According to r²SCAN, substitutional P on the Te site (4-fold site) in Zr4BTe4 (#12) (1 in 12) has an energy of substitution of 0.60 eV.
At the PBEsol level, the (100) surface of PbTi2O5 (Pmmn) (5.6 Å film) shows a VBM depth below vacuum of 5.34 eV.
At the AM05 level, substitutional La on the Ba site (16-fold site) in Ba5Al6 (#187) (1 in 15) shows a density of states within about 0.4 eV of the Fermi energy of 0.700 states/eV per atom.
According to r2SCAN+D3(BJ), a SrYAuSe3(010) slab (#11) (10.2 Å film) has a surface energy γ of 0.83 J/m2.
At the HSE06 level, Cs2AgCl3 (#62) shows a lattice parameter along the a axis of 13.44 Å, a lattice constant b of 4.634 Å and a cell length c of 13.92 Å. When it is measured, a = 13.19, b = 4.57, c = 13.74 Å (diffraction, on the paper's own axes).
At the HSE06 level, an YScPd2(110) slab (#225) (7.1 Å film) shows a density of states within about 0.2 eV of the Fermi energy of 0.512 states/eV per atom.
At the LDA level, substitutional Si on the P site (site 1 of 2) in ordered InP0.5As0.25Sb0.25 (#82) (1 in 10) (remark: doubtful: it includes the strain energy of another functional's geometry) shows an energy of substitution of 1.38 eV.
According to BLYP, the (100) surface of Pd2GeSi (P21) (4.9 Å film) (remark: doubtful) has a WF of 4.05 eV.
At the HSE12s level, an ordered Mg0.2Cd0.8S(11-20) slab (#160) (8.2 Å film) shows a computed E_gap of 2.97 eV.
At the HSE06 level, the (100) surface of Rb2CaCl2I2 (I4/mmm) (8.0 Å film) shows a surface energy γ of 0.19 J/m2.
According to HSE06, a LaTi2Rh2(100) slab (#139) (4.3 Å film) has a computed E_gap of 0.00 eV.
According to r²SCAN, CsNa2Bi (#166) has a computed width of the largest electronic gap close to EF of 0.348 eV and a computed HOMO-LUMO energy gap ΔEHL of 0.348 eV.